| formula | symmetry | functional | remark | estimated Stokes shift of the Ce³⁺ emission [eV] | predicted full width at half maximum of each of the two Ce³⁺ emission sub-bands at room temperature [meV] |
|---|---|---|---|---|---|
| Al2CaSe2S2 | Cccm, orthorhombic | an estimate of Ce³⁺'s light (r²SCAN+U ΔSCF and a learned potential's force constants) | - | 0.08 | 109 |
| MgCa2O3 | P-3m1, trigonal | an estimate of Ce³⁺'s light (PBEsol ΔSCF and a learned potential's force constants) | - | 0.23 | 202 |
| GdRb3Br6 | C2, monoclinic | an estimate of Ce³⁺'s light (r²SCAN+U ΔSCF and a learned potential's force constants) | - | 0.10 | 119 |
| beta-calcium pentafluoroaluminate | - | an estimate of Ce³⁺'s light (r²SCAN+U ΔSCF and a learned potential's force constants) | - | 0.20 | 181 |
| Gd(SO4)F | P21/c | an estimate of Ce³⁺'s light (PBEsol ΔSCF and a learned potential's force constants) | - | 0.38 | 245 |
| Sc4Sr3O9 | R3, rhombohedral | an estimate of Ce³⁺'s light (r²SCAN+U ΔSCF and a learned potential's force constants) | - | 0.79 | 365 |
| tricalcium aluminate | R-3, rhombohedral | an estimate of Ce³⁺'s light (r²SCAN+U ΔSCF and a learned potential's force constants) | in a strongly distorted host | 0.38 | 265 |
| Cs2LiLuCl6 | Fm-3m | an estimate of Ce³⁺'s light (r²SCAN+U ΔSCF and a learned potential's force constants) | - | 0.11 | 132 |